Calculated properties

Calculations on Ag substituting for Ni (next to 4 Ni and 8 Zn) in CuNi3Zn4 (I4/mmm) (under +1.6% of biaxial strain in the (001) plane, 16.7% Ag) with DFT-PBEsol yield a lattice constant a of 5.351 Å, a mean distance from the doped site to its 12 nearest neighbours of 2.634 Å and a change in volume per atom of 3.240 %. Calculations on Bi2Te3-type In2Te3 (R-3m) with DFT-PBE yield a lattice constant a of 4.330 Å, a lattice constant c of 29.17 Å, a density of 6.443 g/cm³, a mean distance to the nearest neighbour of 2.970 Å and a shortest distance between two atoms of 2.918 Å. Experimentally, In2Te3 (R-3m) has a = 4.27, c = 29.65 Å (tetradymite type, high-pressure phase). Experimentally, In2Te3 (cubic, F-43m) has a density of 5.75 g/cm³ (298 K). Calculations on a Fe dopant on a Cu site (site 2 of 2) in CuCdO2 (P3m1) (25% Fe) with DFT-PBEsol yield a lattice constant a of 3.353 Å, a lattice constant c of 11.20 Å, a mean distance from the doped site to its 4 nearest neighbours of 1.980 Å and a change in volume per atom of 1.166 %. Calculations on a Ta dopant on a W site in cubic WO3 (11.1% Ta) with DFT-PBEsol yield a lattice constant a of 3.807 Å, a mean distance from the doped site to its 6 nearest neighbours of 1.952 Å and a change in volume per atom of 1.026 %. With DFT-PBE, we obtain for Hf substituting for La in Ba2LaRuO6 (R-3) (1 in 4) a lattice constant a of 6.044 Å, a lattice constant c of 14.71 Å, a mean distance from the doped site to its 6 nearest neighbours of 2.140 Å and a change in volume per atom of -3.302 %. With rev-vdW-DF2, we obtain for MoWSe2Te2 (P-6m2) a lattice constant a of 3.419 Å and a lattice constant c of 13.55 Å. Calculations on BaMg2N2 (P2/m) with DFT-PBE yield a lattice constant a of 4.518 Å, a lattice constant b of 3.454 Å, a lattice constant c of 6.314 Å, a density of 3.851 g/cm³, a mean distance to the nearest neighbour of 2.207 Å and a β of the conventional cell of 110.5 °. With DFT-PBE, we obtain for Cl substituting for O (6-fold site) in Sr2GaTaO6 (I4/m) (1 in 24) a lattice constant a of 5.605 Å, a lattice constant c of 8.349 Å, a mean distance from the doped site to its 2 nearest neighbours of 2.401 Å and a change in volume per atom of 3.515 %. Calculations on a Zn dopant on a Ga site in GaIn3Se4 (P3m1) (1 in 4) with PBE+D3(BJ) yield a lattice constant a of 3.977 Å, a lattice constant c of 16.42 Å, a mean distance from the doped site to its 4 nearest neighbours of 2.531 Å and a change in volume per atom of -0.898 %. With DFT (LDA), we obtain for a F dopant on an O site (site 2 of 4) in ZnMg7O8 (Cmmm) (1 in 16) a lattice constant a of 5.955 Å, a lattice constant b of 11.89 Å, a lattice constant c of 4.215 Å, a mean distance from the doped site to its 6 nearest neighbours of 2.195 Å and a change in volume per atom of 2.936 %. With DFT-PBEsol, we obtain for zinc-blende CdTe (F-43m) a lattice constant a of 6.489 Å, a density of 5.833 g/cm³, a mean distance to the nearest neighbour of 2.810 Å and a shortest distance between two atoms of 2.810 Å. In the lab, it shows a = 6.482 Å and a density of 5.86 g/cm³ (cubic). Calculations on perovskite ZrBaS3 (Pnma) with DFT-r2SCAN yield a lattice constant a of 7.129 Å, a lattice constant b of 10.03 Å, a lattice constant c of 7.035 Å, a density of 4.289 g/cm³, a mean distance to the nearest neighbour of 2.672 Å and a shortest distance between two atoms of 2.546 Å. Experiment gives it a = 7.053, b = 9.973 Å (orthorhombic distorted perovskite (GdFeO3 type), powder, Pnma setting, X-ray diffraction, on the paper's own axes). Calculations on TiZr2HfO8 (Cmm2) with DFT-PBE yield a lattice constant a of 6.819 Å, a lattice constant b of 6.829 Å, a lattice constant c of 6.373 Å, a density of 6.008 g/cm³, a mean distance to the nearest neighbour of 2.037 Å and a mean distance from Zr to its 6 nearest neighbours of 2.105 Å. Calculations on CuZrSiAs (P4/nmm) with DFT-PBEsol yield a lattice constant a of 3.639 Å and a lattice constant c of 9.516 Å. Experiment gives it a = 3.674, c = 9.571 Å. With PBE+D3(BJ), we obtain for AlBN2 (Cm) a lattice constant a of 9.361 Å, a lattice constant b of 2.809 Å and a lattice constant c of 8.103 Å. Calculations on antifluorite K2O (Fm-3m) with DFT-r2SCAN yield a lattice constant a of 6.364 Å. As measured, it has a = 6.449 Å (antifluorite). Calculations on CdMgSTe (P3m1) (under +1% of biaxial strain in the (0001) plane (on the ordered crystal's own axes)) with DFT-PBE yield a lattice constant a of 4.427 Å and a lattice constant c of 7.090 Å. Calculations on a C dopant on a N site (next to 6 Ti) in CrTi3N4 (P4/mmm) (1 in 16) with DFT-r2SCAN yield a lattice constant a of 2.992 Å, a lattice constant c of 8.438 Å, a mean distance from the doped site to its 6 nearest neighbours of 2.093 Å and a change in volume per atom of 0.399 %. Calculations on Hf substituting for Sc in ScAlO3 perovskite (Pnma) (12.5% Hf) with DFT-r2SCAN yield a lattice constant a of 5.264 Å, a lattice constant b of 7.175 Å, a lattice constant c of 4.953 Å, a mean distance from the doped site to its 8 nearest neighbours of 2.229 Å and a change in volume per atom of 0.507 %. Calculations on beta-PbLi with DFT-PBEsol yield a lattice constant a of 3.504 Å, a density of 8.262 g/cm³, a mean distance to the nearest neighbour of 3.035 Å and a shortest distance between two atoms of 3.035 Å. When it is measured, a = 3.52 Å (CsCl type). With DFT-PBE, we obtain for TaNbO5 (P1) a lattice constant a of 3.859 Å, a lattice constant b of 3.954 Å and a lattice constant c of 6.804 Å. With DFT (LDA), we obtain for a N dopant on an O site (site 3 of 10) in VNb2TaO10 (Pm) (5% N) a lattice constant a of 3.849 Å, a lattice constant b of 3.794 Å, a lattice constant c of 12.60 Å, a mean distance from the doped site to its 3 nearest neighbours of 1.984 Å and a change in volume per atom of 0.479 %. With DFT-PBEsol, we obtain for a Sn dopant on a Ga site in GaP (I-4m2) (under +2.4% of biaxial strain in the (001) plane, 12.5% Sn) a lattice constant a of 3.936 Å, a lattice constant c of 5.397 Å, a mean distance from the doped site to its 4 nearest neighbours of 2.521 Å and a change in volume per atom of 1.499 %. Calculations on an In dopant on a Zn site in ZnCu2GeTe4 (I-42m) (1 in 4) with DFT-r2SCAN yield a lattice constant a of 6.088 Å, a lattice constant c of 12.02 Å, a mean distance from the doped site to its 4 nearest neighbours of 2.826 Å and a change in volume per atom of 2.260 %. With DFT-PBE, we obtain for P substituting for C (next to 3 Hf and 3 Ti) in Hf3TiC4 (R-3m) (1 in 16) a lattice constant a of 3.272 Å, a lattice constant c of 31.90 Å, a mean distance from the doped site to its 6 nearest neighbours of 2.416 Å and a change in volume per atom of 2.628 %. Calculations on HfZr3O8 (Amm2) with DFT-PBE yield a lattice constant a of 3.612 Å, a lattice constant b of 7.222 Å and a lattice constant c of 10.54 Å. With DFT-PBEsol, we obtain for Cd5ZnSe6 (R3) a lattice constant a of 7.344 Å and a lattice constant c of 20.78 Å. With DFT-PBEsol, we obtain for Ge a lattice constant a of 5.687 Å, a density of 5.247 g/cm³, a mean distance to the nearest neighbour of 2.462 Å and a shortest distance between two atoms other than H of 2.462 Å. Experimentally, Ge (Fd-3m) has a = 5.658 Å (diamond cubic, literature value) and a density of 5.323 g/cm³ (cubic, 298 K). With DFT-PBEsol, we obtain for half-Heusler BiMgLi a lattice constant a of 6.753 Å. As measured, BiMgLi (F-43m) has a = 6.76 Å (antifluorite type). With DFT-r2SCAN, we obtain for a Zr dopant on a Nb site in Ru4NbTaTi2 (R-3m) (1 in 4) a lattice constant a of 4.416 Å, a lattice constant c of 21.65 Å, a mean distance from the doped site to its 8 nearest neighbours of 2.740 Å and a change in volume per atom of 0.609 %. Calculations on ScLiS2 (R-3m) with DFT-PBE yield a lattice constant a of 3.695 Å and a lattice constant c of 18.26 Å. Measurements on ScLiS2 (R-3m) find a = 3.687, c = 18.318 Å (α-NaFeO2 type). Calculations on Al3Cu (C2/m) with DFT-PBEsol yield a lattice constant a of 8.982 Å, a lattice constant b of 2.800 Å, a lattice constant c of 4.781 Å, a density of 4.070 g/cm³, a mean distance to the nearest neighbour of 2.651 Å and a β of the conventional cell of 101.3 °.